DFT results

- BaPt3Ga4 (P4/mmm): WC density of states within about 0.2 eV of the Fermi level 0.469 states/eV per atom
- MgSe2 (R-3m), +3.6% biaxial strain in the (0001) plane: PET-OMat-S (machine-learned potential) (remark: without LO-TO splitting) highest zone-center phonon 264 cm-1
- Ti2AgZnGa2 (P-6m2), at 12 GPa: r²SCAN lattice constant a 4.221 Å, lattice constant c 5.643 Å, density 7.790 g/cm³, mean distance to the nearest neighbour 2.549 Å, mean distance from the Zn site to its 11 nearest neighbours 2.707 Å
- Ba2ZrPbO6 (Fm-3m): SevenNet-l3i5 (machine-learned potential) elastic Debye temperature 415.9 K
- PdCu2In (P4/mmm): PBEsol calculated band gap 0.0 eV
- Rb2PbZn2S4 (C2/m): r²SCAN density 4.468 g/cm³, mean distance to the nearest neighbour 2.627 Å, lattice constant a 15.83 Å, lattice constant b 4.047 Å, lattice constant c 7.915 Å, β of the conventional cell 110.9 °
- TlMgAlCl6 (P312): r²SCAN density 3.162 g/cm³, mean distance to the nearest neighbour 2.453 Å, lattice constant a 6.301 Å, lattice constant c 7.154 Å, mean distance from the Al site to its 6 nearest neighbours 2.339 Å
- YCuOS (P4/nmm): HSE06 calculated smallest direct gap 2.922 eV
- GeO2 (Ima2), -1% uniaxial strain along [100]: PBEsol calculated band gap 3.6 eV [expt.: unstrained GeO2 (amorphous): optical gap = 5.6 eV (absorption edge, fused glass)]
- NiPtAg2O4 (P2/m), +3% uniaxial strain along [010]: r²SCAN (remark: without LO-TO splitting) highest zone-center phonon 678 cm-1
- chalcopyrite ZnSnP2 (I-42d), -3% uniaxial strain along [110]: HISS+SOC calculated smallest direct gap 1.931 eV [expt.: unstrained ZnSnP2 (chalcopyrite, I-42d): band gap = 1.45 eV]
- NaMgLa2 (Pmm2): HSE06 calculated band gap 0.0 eV
- Ba3MgO (Pm-3m), biaxial ε∥ = -1%, (001) plane: PBEsol volume 33 Å³/atom
- YPd (Cmcm): TPSS density of states within about 0.2 eV of the Fermi level 0.683 states/eV per atom, mean Fermi velocity 4.720 10⁵ m/s
- Sc4PAsBi2 (P2/m): LDA formation energy -1.2 eV/atom
- Li4Br2IClF4 (Amm2): r²SCAN+SOC volume 18 Å³/atom
- Pt4AuCuSn2 (Amm2): HSE06 formation energy -0.4 eV/atom
- IrPdCuGa (F-43m), +2% (001) biaxial strain, out-of-plane dimension fixed: HSE06 (remark: without LO-TO splitting) highest zone-center phonon 198 cm-1
- MgAgCl3 (R-3), +4.5% biaxial strain in the (0001) plane, other dimensions held: PBEsol (remark: without LO-TO splitting) highest zone-center phonon 267 cm-1
- Sr2Ag3Al (Cm): PBEsol lowest optical phonon at the zone centre (negative if imaginary) 74.12 cm⁻¹, electron-phonon coupling constant λ 0.322, electrons' mean free path at 300 K 6.003 nm
- AgPbTeF (P4/nmm): evGW@r²SCAN calculated band gap 1.3 eV
- ScPtZn (I4mm): r²SCAN formation energy -0.9 eV/atom
- CdHfO3 (R-3), +0.8% biaxial strain in the (10-10) plane: PBEsol lowest optical phonon at the zone centre (negative if imaginary) 100.0 cm⁻¹
- MnP-type PdSi (Pnma): PBEsol+DMFT largest lasting moment of a d shell in the paramagnet 0.006 μB, largest instantaneous moment of a d shell 0.779 μB, mass enhancement of the quasiparticles 1.012
- NaAuF6 (R-3): vdW-DF-C09 bulk modulus 33 GPa
- CsKH2S2 (Pm), +2% (100) biaxial strain, out-of-plane dimension fixed: r²SCAN calculated band gap 3.5 eV
- Ag2HgGeTeSSe2 (P1): mBJ (remark: doubtful) hole mass (harmonic mean over directions) 0.829 m_e
- Fr2KLaI6 (Fm-3m): r²SCAN volume 55 Å³/atom
- YIn2S3 (P-3m1), with the lattice vectors of YSc2S3: PET-OMat-S (machine-learned potential) lowest optical phonon at the zone centre (negative if imaginary) 100.3 cm⁻¹
- Bi2Te2Se (Immm): LDA formation energy -0.2 eV/atom [expt.: Bi2Te2Se (R-3m): formation enthalpy = -102 kJ/mol (at 298 K, by electromotive force measurements)]
- AgAlSe2O8 (C2/m): MACE-MPA-0 (machine-learned potential) volume 15 Å³/atom
- ordered Hf0.25Ti0.75P (Pm-3m): HSE06 formation energy -1.2 eV/atom